At the r2SCAN+D3(BJ) level, Sb$_2$OSe$_2$ in C2/m shows an electron effective mass of 0.35 electron masses. According to PBEsol, MgCdGe2P4 in I-4 has a lowest optical phonon at the zone centre (negative if imaginary) of 74.29 cm⁻¹, a mean electronic relative permittivity of 11.12 and a long-wavelength refractive index (mean over directions) of 3.335. According to r2SCAN, Ga$_4$NAs$_2$Sb in I$\bar{4}$2m has a volume of 20 Å³ per atom. At the r2SCAN level, BAl$_3$P$_3$Sb in P3m1 shows a formation energy of -0.2 eV per atom. At the optB88-vdW level, RhSn$_2$ in I4/mcm (at the lattice parameters of CoSn$_2$) shows a density of states within about 0.2 eV of the Fermi level of 0.343 states/eV per atom. According to PBEsol, In$_3$B$_2$As$_4$Sb in R3m (at the lattice parameters of Ga$_3$B$_2$As$_4$Sb) has a density of states within about 0.2 eV of the Fermi level of 0.171 states/eV per atom. According to r2SCAN+rVV10, TiNiCuAl in F$\bar{4}$3m (under biaxial strain of +1% in the (001) plane) has a density of states within about 0.2 eV of the Fermi level of 0.482 states/eV per atom, a mean Fermi velocity of 3.265 10⁵ m/s, an energy relative to the unstrained cell of 1.461 meV/atom and a mean in-plane stress, positive in tension of 1.794 GPa. According to r2SCAN, zirconium(IV) nitride in R$\bar{3}$m has a lowest optical phonon at the zone centre (negative if imaginary) of 79.80 cm⁻¹, a mean lattice thermal conductivity at 300 K of 6.742 W/(m K), a lattice thermal conductivity across the c axis at 300 K of 7.279 W/(m K) and a mean lattice thermal conductivity at 300 K with a single isotope of each element of 6.797 W/(m K). According to BLYP, NiCu$_3$In$_2$ in P$\bar{3}$m1 has a volume of 16 Å³ per atom. At the r2SCAN level, MgHg$_3$SeTe$_2$S in Pm shows a calculated band gap of 0.0 eV. At the vdW-DF2 level, ZrSn$_3$SSe$_7$ in P3m1 shows a formation energy of -0.5 eV per atom. According to HSEsol, Sn$_7$C in P$\bar{4}$3m (applied [001]–[110] shear of +1.5%) has a calculated band gap of 0.0 eV. According to MACE-MPA-0+D3(BJ) (machine-learned potential), LiH$_4$WNS$_4$ in I$\bar{4}$ has a volume of 17 Å³ per atom. At the PET-MAD-S 1.6 (machine-learned potential) level, cubic thorium dioxide shows a volume of 15 Å³ per atom. When ThO2 (Fm-3m) is measured, the volume is 14.57 Å³/atom (diffraction). According to PET-OMat-S (machine-learned potential), YPtAuAg in I$\bar{4}$m2 has a bulk modulus of 116 GPa. At the LDA level, tin sesquioxide in C2/m (under biaxial strain of +1% in the (001) plane) shows a volume of 15 Å³ per atom. At the MACE-MPA-0 (machine-learned potential) level, BaCa$_2$Zn in P4/mmm (remark: without LO-TO splitting) shows a highest zone-center phonon of 150 cm⁻¹. At the PBEsol level, Ag$_4$Cd$_2$InGa in Cmmm shows a lowest optical phonon at the zone centre (negative if imaginary) of 22.58 cm⁻¹. According to PET-MAD-S 1.6 (machine-learned potential), Zr$_6$RuAlC$_4$ in P$\bar{6}$m2 has a shear modulus (Hill average) of 100.4 GPa, a Young's modulus (Hill average) of 248.4 GPa, an elastic constant C11 of 313.0 GPa, an elastic constant C12 of 78.64 GPa, an elastic constant C13 of 84.62 GPa and an elastic constant C33 of 293.7 GPa. At the TASK level, In2GeTe4 in C2/m shows a calculated band gap of 0.0 eV. At the Stillinger-Weber (force field) level, HgZnSTe in I212121 (+1.5% uniaxial strain along [001]) shows a volume of 27 Å³ per atom. According to PET-MAD-S 1.6 (machine-learned potential), In2AsSb in Pmn21 has a volume of 32 Å³ per atom. At the mBEEF level, RbNaCdSe$_2$ in I$\bar{4}$m2 shows a formation energy of -1.1 eV per atom. At the PBEsol+SOC level, RhCu in R-3m (on the lattice of PtCu) shows a magnetic moment of 0.0 μB per atom. According to HSE06, Hf$_2$SiN in P6$_3$/mmc has a density of states within about 0.2 eV of the Fermi level of 0.285 states/eV per atom. According to PET-OMAD-S (machine-learned potential), Sc$_2$GaN$_3$ in P2$_1$/m (remark: without LO-TO splitting) has a highest zone-center phonon of 663 cm⁻¹. According to HSE06, TiTaNbIr in F$\bar{4}$3m (under biaxial strain of -1% in the (001) plane) has a lowest optical phonon at the zone centre (negative if imaginary) of 156.9 cm⁻¹. At the r2SCAN level, FeIrRhGe in F$\bar{4}$3m (remark: doubtful) shows a lowest optical phonon at the zone centre (negative if imaginary) of -62.93 cm⁻¹. According to r2SCAN, SnGeSi in C2/m (under biaxial strain of -2.4% in the (100) plane) has a lowest optical phonon at the zone centre (negative if imaginary) of 57.55 cm⁻¹. At the LDA level, Zr3TiP2Se4 in Pm (remark: doubtful: it includes the strain energy of another functional's geometry) shows a formation energy of -1.3 eV per atom. According to PBEsol, Hf$_3$MoAl$_2$ in P$\bar{3}$m1 has an elastic constant C44 of 55.91 GPa, a Poisson's ratio (Hill average) of 0.308, a longitudinal speed of sound in a polycrystal of 4.634 km/s, a transverse speed of sound in a polycrystal of 2.441 km/s and an elastic Debye temperature of 309.4 K. At the PET-OMAD-S (machine-learned potential) level, Cs$_2$SCl$_6$ in Fm$\bar{3}$m shows a lowest optical phonon at the zone centre (negative if imaginary) of 49.76 cm⁻¹, a mean lattice thermal conductivity at 300 K of 0.544 W/(m K) and a mean lattice thermal conductivity at 300 K with a single isotope of each element of 0.574 W/(m K).